First-principles data

With LDA, we obtain for ordered GaP0.25As0.5Sb0.25 [Pmm2, #25] (at the lattice parameters of Al4PAs2Sb) (remark: doubtful: the gap is so narrow that the bands may be crossed or inverted) a calculated energy band gap of 0.14 eV.

With r²SCAN+SOC, we obtain for V7Pt [I4/mmm] a formation enthalpy of -0.28 eV/atom.

Calculations on Pd4InGaAl4 [C2/m] with SOGGA yield a mean atomic volume of 16.4 Å³/atom.

Calculations on intermetallic Ti2RuZn [P4/mmm, #123] (+2% axial strain in the [001] direction) with PET-OMAD-S (machine-learned potential) yield a mean atomic volume of 14.7 Å³/atom.

Calculations on ordered Cd0.25Hg0.25Zn0.5S [P-42m, #111] with GW (G0W0 from PBEsol) yield a calculated energy band gap of 1.73 eV.

With r2SCAN, we obtain for Al5NP4 [R3m, #160] a hole effective mass (harmonic mean over directions) of 0.415 m₀.

Calculations on ordered SbSeBr0.25Cl0.75 [P3m1, #156] (-3.6% axial strain in the [1-100] direction) with LDA yield a calculated smallest direct gap of 0.897 eV.

Calculations on Y2NBi [P4/nmm] with r²SCAN+SOC yield a DOS near E_F (about ±0.2 eV) of 0.069 states/eV per atom.

With PBEsol, we obtain for ScSn3C3N [Pm, #6] a bulk modulus B_0 of 135 GPa.

With r2SCAN, we obtain for KBaBO3 [C2/m, #12] a m_e* of 0.62 m₀.

With PET-OMat-S (machine-learned potential), we obtain for Cd4MgZnSe5Te [Cm] a formation enthalpy of -0.68 eV/atom.

Calculations on AlHBr [Immm, #71] (at the lattice parameters of TlHBr) with PBEsol (remark: doubtful) yield a ⟨d⟩ from the Al site to its 9 NNs of 3.339 Å.

Calculations on intermetallic NbRuBi [F-43m, #216] with HSE06 yield a mean atomic volume of 20.2 Å³/atom.

With vdW-DF2, we obtain for gold difluoride [Cmce, #64] (uniaxial [001] strain of +2%, laterally clamped) a DOS near E_F (about ±0.2 eV) of 0.613 states/eV per atom, a strain energy of 1.369 meV per atom and a σ (uniaxial, tension positive) of 1.464 GPa.

Calculations on gallium aluminum phosphide (GaAl2P3) [Immm, #71] with r2SCAN yield a cell parameter a of 3.594 Å, a lattice parameter b of 5.053 Å, a c of 10.81 Å, a D_calc of 3.664 g/cc and an average distance from each atom to its closest neighbor of 2.522 Å.

With HISS, we obtain for Ti6PdPt [Pm-3] a frequency of the lowest Γ-point optical mode (negative values denote imaginary frequencies) of 129.4 cm^-1.

With r2SCAN, we obtain for tungsten aluminum carbide (W2AlC) [P6_3/mmc, #194] (ε_biax = -2.25% in the (10-10) plane, all other strains zero) (remark: without LO-TO splitting) a highest Γ-point phonon frequency of 736 cm^-1.

Calculations on tin silicide (SnSi2) [I4_1/amd, #141] ((001) in-plane biaxial strain of -2.25%) with PET-OMat-S (machine-learned potential) yield a strain energy of 8.932 meV per atom and an average in-plane stress (tensile positive) of -2.586 GPa.

With HSE06, we obtain for BaAs2B2O7 [R32] a calculated energy band gap of 5.20 eV.

With PET-OMAD-S (machine-learned potential), we obtain for intermetallic Zr2MgAl [Cmmm, #65] a frequency of the lowest Γ-point optical mode (negative values denote imaginary frequencies) of 74.04 cm^-1.

Calculations on RbNa2SbO4 [I-42m, #121] with HSE06+BSE yield an E_B of the lowest-lying direct exciton of 1.724 eV, an excitation energy of the lowest-lying bright excitonic state of 3.362 eV and a n(589 nm) with excitonic effects of 1.815.

With SCAN, we obtain for HfZrCB [P4/mmm] (remark: doubtful: it includes the strain energy of another functional's geometry) a formation enthalpy of -0.72 eV/atom.

With PET-OMat-S (machine-learned potential), we obtain for ordered Sn0.875Ge0.125 [Cm, #8] (under 2 GPa) a frequency of the lowest Γ-point optical mode (negative values denote imaginary frequencies) of 26.02 cm^-1.

Calculations on intermetallic TiPd2 [I4/mmm, #139] (+3% axial strain in the [100] direction) with vdW-DF2 yield a DOS near E_F (about ±0.2 eV) of 0.645 states/eV per atom, an average v_F of 3.130 10⁵ m/s and a σ (uniaxial, tension positive) of -0.278 GPa.

Calculations on magnesium europium arsenide (Mg2EuAs2) [P-3m1, #164] ((0001) in-plane biaxial strain of -1.5%) with PBEsol yield a cell parameter a of 4.296 Å, a c of 7.169 Å, a D_calc of 5.077 g/cc, an average distance from each atom to its closest neighbor of 2.708 Å, a min. As–1NN distance of 2.619 Å and a first-shell As bond distance (max.) of 2.736 Å. Experimentally, unstrained Mg2EuAs2 (P-3m1) has a = 4.393, c = 7.321 Å (X-ray diffraction).

Calculations on NbOCl2Br [C2/m] (at 2 GPa) with rVV10 (remark: without LO-TO splitting) yield a highest Γ-point phonon frequency of 392 cm^-1.

With rMS-RPBEl, we obtain for intermetallic TaRh [P4/mmm, #123] a DOS near E_F (about ±0.2 eV) of 0.742 states/eV per atom and an average v_F of 6.284 10⁵ m/s.

With r2SCAN, we obtain for Mg4CuAg2 [R-3m] a DOS near E_F (about ±0.2 eV) of 0.289 states/eV per atom.

Calculations on PbSbO2I [P2_1/m, #11] with LDA yield a hole effective mass (harmonic mean over directions) of 1.209 m₀.

Calculations on LiGeP [P3m1, #156] with r²SCAN-L yield a m_e* of 0.39 m₀.

Calculations on SrGeP2O8 [C2/m, #12] (-1% axial strain in the [010] direction) with PBEsol yield a frequency of the lowest Γ-point optical mode (negative values denote imaginary frequencies) of 41.22 cm^-1, a relative permittivity ε_r (electronic contribution, averaged over directions) of 3.007 and an isotropically averaged refractive index n(λ → ∞) of 1.734.

With r²SCAN+SOC, we obtain for intermetallic Ti2Os [P-3m1, #164] a DOS near E_F (about ±0.2 eV) of 0.504 states/eV per atom, a largest on-site spin moment of 1.180 Bohr magnetons and a highest atom-resolved orbital moment m_L in absolute value of 0.032 Bohr magnetons.